Sr5Ca2 [C2/m] by PBEsol -> energy of formation 0.01 eV per atom
Ge2SSe [P21/c], sheet, 2 layers by GW (G0W0@r2SCAN) -> calculated band gap 2.03 eV [experimental value: bulk Ge2SSe (alloy, Pnma): band gap = 1.28 eV (optical absorption)]